Calculated properties

Within revM11, a Vac_Se^{0} center (site 1 of 3) in Zn4Cd3S4Se3 in R3m (42-atom cell) is found to have a computed maximum bandgap in the neighbourhood of the Fermi energy of 6.363 eV and a computed HOMO-LUMO gap of 6.363 eV. An O_N center (next to 1 Al and 5 Sc) in yttrium scandium aluminum nitride YSc3Al2N6 in Cm (4.17% O) was studied in DFT (r2SCAN), where its lattice parameter a equals 16.22 Å, its cell parameter along the b axis equals 3.118 Å, its c equals 5.478 Å, its average bond length at the dopant site (6 nearest neighbors) equals 2.280 Å and its volume change per atom equals -0.086 %. IrCu in P4/nmm was studied in DFT (r2SCAN), where its lattice parameter a equals 2.717 Å, its c equals 7.023 Å, its theoretical density equals 16.38 g/cm³, its average distance from each atom to its closest neighbor equals 2.566 Å and its minimum distance between any two atoms equals 2.490 Å. Within DFT (r2SCAN), a neutral Se vacancy in MgCu2SnSe4 in I-42m (32-atom cell) is found to have an average outward displacement of the defect's nearest neighbors of 0.584 Å and a max. displacement of host atoms of 1.785 Å. Sn2Zn2Cu4CSe7 in P1 (close pair) was studied in DFT (PBEsol), where its computed HOMO-LUMO gap equals 0.000 eV. A Cd_Mg center in Mg-Au-Ag compound Mg2AuAg in P4/mmm (1 in 16) was studied in hybrid DFT (HSE06), where its substitution energy E_sub equals 0.44 eV. triclinic IrTe2 was studied in hybrid DFT (HSE06), where its computed energy gap equals 0.00 eV. Measurements on IrTe2 (C2/m) find a band gap of 0 eV (a metal, no gap). The (100) surface plane of Nb-Rh compound NbRh5 in Cmmm (7.7 Å film) was studied in DFT (PBEsol), where its WF equals 4.86 eV.